Computed values

SnPbGe<sub>10</sub>S<sub>2</sub>Se<sub>10</sub> (#8) by SCAN+rVV10 -> volume per atom 23 Å^3/atom
Fe<sub>2</sub>PtAu (#123) by OFR2 -> net spin moment 1.6 μ_B/atom
B<sub>4</sub>Si<sub>4</sub>Ge<sub>4</sub>AsP<sub>3</sub> (#81) by PBEsol -> E<sub>f</sub> -0.1 eV/atom
HgO (#154), As atom occupying a Hg lattice site, 1 out of 12 by HSE06 -> computed maximum bandgap in the neighbourhood of the Fermi energy 1.883 eV, computed E<sub>gap</sub> (HOMO-LUMO) 0.000 eV [observed: undoped HgO (Pnma): band gap 2.2 eV]
Rb<sub>2</sub>K<sub>2</sub>RhO<sub>4</sub> (#12), Fe atom occupying a Rh lattice site, 1 out of 4 by r2SCAN -> lattice parameter along the a axis 9.252 Å, lattice parameter b 6.368 Å, lattice parameter c 6.489 Å, mean dopant-site bond length (CN = 4) 1.795 Å, relative change in mean atomic volume 1.903 %
Hf<sub>4</sub>Ru<sub>3</sub>Ir (#139) by HISS -> computed VBM–CBM gap 0.0 eV
SnSi<sub>3</sub>C<sub>2</sub>Ge<sub>2</sub> (#6), neutral Si vacancy defect (site 5 of 6), 32 atoms per supercell, pure elements as reference by LDA (remark: doubtful: it includes the strain energy of another functional's geometry) -> E<sub>f</sub> 2.8 eV
Si2Se, neutral Si vacancy (next to 4 Si) in a sheet, 24-atom cell by r2SCAN (remark: doubtful) -> E<sub>vac</sub> − E<sub>VBM</sub> 5.2 eV
In2AlN2P (Imm2) by HSE06 (remark: doubtful: it includes the strain energy of another functional's geometry) -> E<sub>f</sub> 0.1 eV/atom
BiGaO3 (Pcca), (001) surface, 14.9 Å film by HISS -> E<sub>vac</sub> − E<sub>CBM</sub> 2.3 eV
Ca<sub>3</sub>ZnAl<sub>3</sub>Ge<sub>2</sub> (#157), As atom occupying a Ge lattice site, 1 out of 6 by r²SCAN+SOC -> average DOS within approximately ±0.4 eV of the Fermi level 0.306 states/eV per atom
SrSiO<sub>3</sub> (#221), Mo atom occupying a Si lattice site, 1 out of 8 by mBEEF (remark: doubtful: differences from other cells or methods may come from unequal k-meshes, smearings or other settings) -> maximum site-projected spin moment 1.658 μB
Cu2ZnI4 (I-42m), neutral I-on-Cu antisite, 35-atom cell by HSE06 -> computed maximum bandgap in the neighbourhood of the Fermi energy 2.163 eV, computed E<sub>gap</sub> (HOMO-LUMO) 2.163 eV [observed: Cu2ZnI4 (I-42m): band gap 3.1 eV (film, optical absorption)]
orthorhombic BaSi<sub>2</sub>, F atom occupying a Si lattice site (site 2 of 3), 1 out of 16 by optB88-vdW (remark: doubtful) -> computed maximum bandgap in the neighbourhood of the Fermi energy 0.365 eV [observed: undoped BaSi2 (orthorhombic BaSi2 type, Pnma): band gap 1.3 eV (300 K, indirect)]
SrCoNi2 (R-3m), (11-20) surface, 8.0 Å film by PBEsol+DMFT -> largest persistent d-electron local moment in the paramagnet 1.579 μB, maximum short-time (τ = 0) d-shell moment 1.801 μB
RaPdO3 (P63mc) by r2SCAN -> lattice parameter along the a axis 5.861 Å, lattice parameter c 5.331 Å
ZrTi2Co2Si3 (Cmcm) by HSE12s -> computed VBM–CBM gap 0.0 eV
Ba<sub>3</sub>SrTa<sub>2</sub>O<sub>9</sub> (#164), Se atom occupying a Ta lattice site, 1 out of 4 by r2SCAN -> net spin magnetization integrated over the cell 1 μB, maximum site-projected spin moment 0.175 μB
Y<sub>2</sub>Ir<sub>6</sub>B (#225) by PBEsol -> average DOS within approximately ±0.4 eV of the Fermi level 0.497 states/eV per atom, Hill-averaged shear modulus G<sub>H</sub> 126.8 GPa, E<sub>VRH</sub> 324.6 GPa, elastic stiffness c11 397.6 GPa, elastic stiffness c12 170.5 GPa, elastic stiffness c44 136.5 GPa
TaNi<sub>3</sub> (#194), neutral Ta vacancy defect, supercell of 24 atoms, under nickel-rich conditions by HSE06 (remark: doubtful: it includes the strain energy of another functional's geometry) -> E<sub>f</sub> 1.7 eV
YPtGa<sub>4</sub> (#63), (110) face, t<sub>film</sub> = 12.2 Å by r²SCAN+SOC -> computed VBM–CBM gap 0.0 eV
LaPtGe<sub>3</sub> (#10), Al atom occupying a Ge lattice site (site 2 of 3), Al doping level: 16.7% by LAK -> average DOS within approximately ±0.4 eV of the Fermi level 0.352 states/eV per atom
YFe4Si2 (P42/mnm), (100) surface, 10.5 Å film by PBEsol -> WF 4.6 eV
In (#176), (0001) face, t<sub>film</sub> = 9.8 Å by HSE06 -> WF 4.0 eV [observed: In (I4/mmm): work function 4.1 eV]
hP16-WB<sub>3</sub>, O atom occupying a B lattice site, 1 out of 36 by OFR2 -> average DOS within approximately ±0.4 eV of the Fermi level 0.138 states/eV per atom
InNiO<sub>3</sub> (#161), Co atom occupying a Ni lattice site, 1 out of 8 by HSE06 -> computed maximum bandgap in the neighbourhood of the Fermi energy 0.290 eV, computed E<sub>gap</sub> (HOMO-LUMO) 0.000 eV, maximum site-projected spin moment 1.397 μB
Rb<sub>2</sub>Na<sub>2</sub>Cu<sub>2</sub>SbP (#6) by WC (remark: doubtful: it includes the strain energy of another functional's geometry) -> E<sub>f</sub> -0.3 eV/atom
YPdTl (#157), Au atom occupying a Tl lattice site, 1 out of 9 by r²SCAN+D3(BJ)-ATM -> average DOS within approximately ±0.4 eV of the Fermi level 0.587 states/eV per atom
CoSb<sub>2</sub>O<sub>3</sub>Br<sub>2</sub>, F atom occupying an O lattice site (site 2 of 2) in a sheet, 1 out of 12 by r²SCAN+rVV10 (remark: not the ground state) -> computed maximum bandgap in the neighbourhood of the Fermi energy 1.333 eV, computed E<sub>gap</sub> (HOMO-LUMO) 0.000 eV
Ta2Ir2AlSb (I-42d), (110) surface, 10.7 Å film by r2SCAN -> WF 4.4 eV
CoPd<sub>2</sub> (#71), (001) face, t<sub>film</sub> = 16.2 Å by EAM (force field) -> surface energy γ 1.9 J m-2
BaNiGa2 (R-3m), (10-10) surface, 7.2 Å film by PBEsol -> surface energy γ 1.1 J m-2